Within PBEsol, Sc2In2GaN5 in R-3m (remark: without LO-TO splitting) is found to have a maximum zone-center phonon frequency (no LO-TO splitting) of 621 cm-1.

Within r2SCAN, GeSi6C in P3m1 (+1.5% biaxial strain in the (0001) plane, other dimensions held) (remark: without LO-TO splitting) is found to have a maximum zone-center phonon frequency (no LO-TO splitting) of 635 cm-1.

Within GFN1-xTB (tight binding), WSSe in C2/m (remark: without LO-TO splitting) is found to have a maximum zone-center phonon frequency (no LO-TO splitting) of 386 cm-1. Experimentally, WSSe (P3m1) has a highest zone-centre phonon of 422 cm⁻¹ (film, 1 layer, 10 K, Raman).

cubic MoCd₄ in Im3̄m, No. 229 (constrained to the MoIn₄ lattice) was studied in HISS (remark: doubtful; without LO-TO splitting), where its maximum zone-center phonon frequency (no LO-TO splitting) equals 258 cm-1.